First-principles data

r2SCAN predicts that Ta2O5 in I-4m2 has a V/N of 14 A^3/atom. In the lab, Ta2O5 (Pmmm) shows a volume of 12.73 Å³/atom (diffraction).

r²SCAN, from the optical spectrum gives KNaAu in Pnma an intraband plasma frequency of 2.82 eV.

r2SCAN gives Na2Ba2O3 in I213 an E_f of -2.1 eV/atom.

r2SCAN predicts that BaHgIn2P2 in R-3m has a ρ_calc of 5.77 g cm⁻³ and a cohesive energy of 2.92 eV/atom.

PBEsol, at 300 K with vibrations predicts that Tm2Cd5Zn2 in C2/m has a mean atomic volume at T = 300 K from the PBEsol functional with lattice vibrations of 20.44 A^3/atom.

r²SCAN, of the electrons alone, at long wavelengths predicts that V2MoO8 in Cm has a real part of the refractive index of 2.349 and a refractive index anisotropy (Δn) of 0.641.

r2SCAN predicts that TcRh2 in P63/mmc has a V/N of 14 A^3/atom.

a learned potential, quasi-harmonic to first order, on a structure that the potential relaxed and DFT didn't gives Na4MnZr2Cl12 in Cmmm an average linear thermal expansion coefficient at 300 K (machine-learning potential) of 32.8 ppm/°C, a Grüneisen γ (300 K, ML potential) of 0.90, a thermal pressure coefficient αK_T at 300 K (MLIP) of 1.37 MPa/K, a linear thermal expansion coefficient along the a axis at 300 K from a machine-learning potential of 47.0 ppm/°C, a linear thermal expansion coefficient along the b axis at 300 K from a machine-learned potential of 35.5 ppm/°C and a MLIP-predicted c-axis CTE at 300 K of 15.9 ppm/°C.